When Pb2ZrTiO6 (space group P4mm) (+1.2% biaxial strain in the (001) plane) is calculated with HSE06 hybrid DFT, the theoretical minimum direct energy gap is 3.286 eV.
We ran DFT (PBEsol) on Ag2WO4 (space group Fd-3m, No. 227) (same cell size and shape as Na2WO4) and found that its theoretical minimum direct energy gap is 1.416 eV. In experiments on unstrained Ag2WO4 (Fd-3m), the band gap is 3.21 eV (powder, diffuse reflectance).
We ran HSE06@PBE on SnGe3S2Se2 (space group Imm2, No. 44) and found that its theoretical minimum direct energy gap is 0.687 eV.
We ran LDA (VWN) on GeSc4Te7 (space group P-3m1, No. 164) ((0001)-plane biaxial strain: +0.8%) and found that its theoretical minimum direct energy gap is 0.952 eV.